SCAN run on γ'-MoC [P63/mmc] finished: lattice constant a = 3.009 Å, lattice parameter c = 10.592 Å; vs measured: a = 2.932, c = 10.97 Å (γ', TiP type, probably stabilised by oxygen or other impurities)
HSEsol run on Cu2ZnSnS4 [#82] finished: calculated band gap E_g = 1.42 eV
RPBE run on chalcopyrite MgSiP2 [#122] finished: average volume per atom = 21.7 Å³/atom; vs measured: volume 20.65 Å³/atom (diffraction)
r2SCAN meta-GGA run on NiTa2O6 [P42/mnm] finished: lattice constant a = 4.729 Å, lattice parameter c = 9.089 Å; vs measured: a = 4.7, c = 9.1 Å (trirutile)
HSEsol run on β-HfB2O5 finished: elastic tensor component C33 = 479 GPa, elastic tensor component C44 = 165 GPa, elastic tensor component C66 = 142 GPa
RPBE run on IrS2 [Pnma] finished: average volume per atom = 17.5 Å³/atom; vs measured: volume 16.54 Å³/atom (diffraction)
r2SCAN+D3 run on cuprostibite (Cu2Sb) finished: lattice constant a = 3.959 Å, lattice parameter c = 6.023 Å; vs measured: a = 4.001, c = 6.104 Å (diffraction)
RPBE run on CeAl2 [#227] finished: effective isotropic shear modulus μ = 48.2 GPa, isotropic Young's modulus = 117 GPa, ν_iso = 0.212, elastic tensor component C11 = 144 GPa, elastic tensor component C12 = 29.6 GPa, elastic tensor component C13 = 29.6 GPa; vs measured: Poisson's ratio 0.168
optB86b-vdW run on pyrite-type MnTe2 [Pa-3] (remark: in its own antiferromagnetic order) finished: magnetic moment per atom = 0.00 μB/atom
rVV10 run on alpha-KLuW2O8 finished: formation energy per atom = -2.74 eV per atom
r2SCAN0 run on K2CuGa3Se6 [#15] finished: average volume per atom = 26.1 Å³/atom; vs measured: volume 26.18 Å³/atom (293 K, diffraction)
GGA-PBEsol run on Y-124 (Ba2YCu4O8) finished: magnetic moment per atom = 0.00 μB/atom